Q: What does PBE+D2 give for MnNiCl<sub>2</sub>I<sub>2</sub> in Cm?
A: The net magnetization is 1.2 Bohr magnetons per atom.

Task: estimate the LAK result for FePtNi<sub>2</sub> in Pmma (under biaxial strain of -1.5% in the (100) plane).
Answer: net magnetization 1.3 Bohr magnetons per atom

Q: What does DFT-PBEsol give for an ultrathin sheet of ordered VSe<sub>1.5</sub>Te<sub>0.5</sub> (+1.2% in-plane biaxial strain)?
A: The net magnetization is 0.3 Bohr magnetons per atom.

Task: estimate the HSEsol result for strontium iron niobate (Sr<sub>2</sub>FeNbO<sub>6</sub>) in P4/mmm.
Answer: net magnetization 0.5 Bohr magnetons per atom

Task: estimate the PBE+U result for LiCoVF<sub>6</sub> in P321.
Answer: net magnetization 0.1 Bohr magnetons per atom

Q: What does PBE+U give for Li3Mn2F7 in C2/c?
A: The net magnetization is 0.0 Bohr magnetons per atom.

Q: What does PBE+U give for Ca<sub>2</sub>NiMoO<sub>6</sub> in Fm-3m?
A: The net magnetization is 0.0 Bohr magnetons per atom.

Q: What does LAK give for spinel cadmium thiochromite (spins antiparallel between neighbouring (001) planes)?
A: The net magnetization is 0.0 Bohr magnetons per atom.
When CdCr2S4 (spinel, Fd-3m) is measured, the saturation moment per atom is 0.793 μB (single crystal, 4.2 K, vapor transport grown).

Task: estimate the DFT (r2SCAN) result for manganese diselenide (MnSe<sub>2</sub>) in Pa-3.
Answer: net magnetization 1.0 Bohr magnetons per atom
In experiments on MnSe2 (P-3m1), the saturation moment per atom is 1.3 μB (monolayer, film, approximate, MBE-grown on GaSe-seeded GaAs).

Task: estimate the RPBE result for Mo6CoIr in Pm-3.
Answer: net magnetization 0.2 Bohr magnetons per atom

Q: What does DFT-PBEsol give for Co<sub>6</sub>PtNi in P-6m2 (+1.6% uniaxial deformation along [0001])?
A: The net magnetization is 1.4 Bohr magnetons per atom.

Q: What does DFT (LDA) give for MnFeTe2 in P-3m1 (+1% uniaxial strain along [0001], other dimensions held)?
A: The net magnetization is 1.3 Bohr magnetons per atom.

Task: estimate the PW91 result for FeCo2Si in Fm-3m.
Answer: net magnetization 1.3 Bohr magnetons per atom
As measured, it has a saturation moment per atom of 1.492 μB (L2_1 Heusler, 5 K, SQUID magnetometry).

Task: estimate the AM05 result for B2 CoFe.
Answer: net magnetization 2.2 Bohr magnetons per atom
Experimentally, it has a saturation moment per atom of 2.35 μB (CsCl type (B2), atomically ordered).

Q: What does DFT (r2SCAN) give for FeCoMn2 in Fm-3m?
A: The net magnetization is 2.4 Bohr magnetons per atom.

Q: What does TPSS give for HfZrVN<sub>3</sub> in Imm2?
A: The net magnetization is 0.2 Bohr magnetons per atom.